First-principles data

Crystal  Symmetry  Theory  Result  measured
CaCo3Cu5  P3m1  r2SCAN  V/N 13.3 A^3/atom  -
Ag2Pd3S4  P21/c  r2SCAN  ρ_calc 6.68 g/cm3; cohesive energy 3.64 eV/atom  -
CuSiO3  Pmma  HSE06  computed lowest direct bandgap 4.78 eV  CuSiO3 (dehydrated dioptase, R-3): band gap 3.52 eV (powder, 300 K, UV-VIS reflectance)
SrTa2H6  Cc  r2SCAN  V/N 9.9 A^3/atom  -